tetragonal WNbGeSi₃ (No. 123)
functional: MS-B86bl
volume: 14.3 Å³/atom

KBa2BiO5 (Immm), -3% biaxial strain in the (010) plane
functional: r²SCAN
longest distance from K to its first shell of neighbours: 3.324 Å
strain normal to the (010) plane: 2.609 %

Ca2Pd2CoNiP4 (C222)
functional: HSE
density of states within about 0.2 eV of the Fermi level: 0.247 states/eV per atom
spin polarisation near the Fermi level: 10.39 %
largest spin moment on one atom: 2.018 μB

orthorhombic BaSrCuAs₂ (No. 36), +3% shear strain between [001] and [010]
functional: r²SCAN
remark: doubtful: it relaxed to a cell whose proportions differ from the given one's by over 8%
lowest optical phonon at the zone centre (negative if imaginary): 43.11 cm⁻¹

orthorhombic Cu₂SiS₃ (No. 36), +2% uniaxial strain along [100]
functional: WC
volume: 17.4 Å³/atom

trigonal TiReS₂Te₂ (No. 156)
functional: HISS
density of states within about 0.2 eV of the Fermi level: 0.397 states/eV per atom

tetragonal Ti₂PdNiZn₂In₂ (No. 115)
functional: HSE
density of states within about 0.2 eV of the Fermi level: 0.351 states/eV per atom

α-MgCl2 (R-3m)
functional: SevenNet-l3i5+D3(BJ) (machine-learned potential)
volume: 22.0 Å³/atom
expt.: volume 21.88 Å³/atom (diffraction)